DFT results

SCAN gives Cr2CN (P-6m2) (uniaxial strain ∥ [0001]: -4.5%, transverse dimensions constant) a calculated E_g of 0.00 eV.
DFT (r2SCAN) gives Ta3VC2N2 (P3m1) a calculated E_g of 0.00 eV.
DFT (PBE) predicts that La2Ni5Cu5 (Amm2) (biaxially strained by -1.5% in the (001) plane) has a calculated E_g of 0.00 eV.
revPBE+D3(BJ) gives Mg4Zn3O7 (R3m) (biaxially strained by +1% in the (0001) plane) a calculated E_g of 2.46 eV.
BLYP gives fluorite-type NiSi2 (biaxially strained by +1% in the (001) plane) a calculated E_g of 0.00 eV.
HSE06@PBE predicts that a 2D sheet of BiSbTe3 (under an in-plane biaxial strain of +1.5%) has a calculated E_g of 1.06 eV.
DFT (PBE) gives TaNbWC3 (Imm2) a calculated E_g of 0.00 eV.
rev-vdW-DF2 gives Ge2O3H2 (R-3) a calculated E_g of 4.24 eV.
GW (G₀W₀@PBE) predicts that ScAl3B2N6 (P3m1) has a calculated E_g of 3.92 eV.
LAK predicts that CdZnW2O8 (P2) (+0.8% biaxial strain in the (100) plane) has a calculated E_g of 3.56 eV.
DFT (PBEsol) gives a sheet of LaLuGeI2 (+1.2% biaxial strain in its plane) a calculated E_g of 0.33 eV.
rSCAN predicts that Ag (Fm-3m) has a calculated E_g of 0.00 eV. Measurements on Ag (Fm-3m) find a band gap of 0 eV (a metal, no gap).
PW91 predicts that Li2SnF6 (P-31m) (-0.5% [11-20] uniaxial strain) has a calculated E_g of 4.44 eV.
optB88-vdW gives Ta2W3CN4 (Amm2) a calculated E_g of 0.00 eV.
DFT (PBE) gives Cd3SnTe4 (I4/mmm) a calculated E_g of 0.00 eV.
DFT (LDA) predicts that InSbSeTe2 (Cm) has a calculated E_g of 0.00 eV.
HSE06@PBE gives HfSiO4 (P-4m2) (at 20 GPa) a calculated E_g of 4.18 eV. Experiment gives HfSiO4 (amorphous) at ambient pressure a band gap of 6.0 eV.
DFT (LDA) gives In2TeS (P2/m) a calculated E_g of 0.28 eV.
DFT (r2SCAN) predicts that TiTa2Nb2N5 (R-3m) has a calculated E_g of 0.00 eV.
HSE06@PBE predicts that YInAl2N4 (Cm) has a calculated E_g of 2.82 eV.
DFT (LDA) gives W2MoS6 (P3m1) (biaxially strained by -1.5% in the (0001) plane) a calculated E_g of 0.84 eV.
DFT (LDA) predicts that HgPbSTe (R3m) has a calculated E_g of 0.00 eV.
DFT (PBE) gives CrVO4 (I41md) (+0.75% [100]/[001] shear strain) a calculated E_g of 0.00 eV. In experiments on unstrained CrVO4 (phase II), the band gap is 2.6 eV.
HSE06@PBE gives Ga2PAs (Pmc21) a calculated E_g of 1.63 eV. In the lab, Ga2PAs (alloy, F-43m) shows a band gap of 2.0 eV (300 K).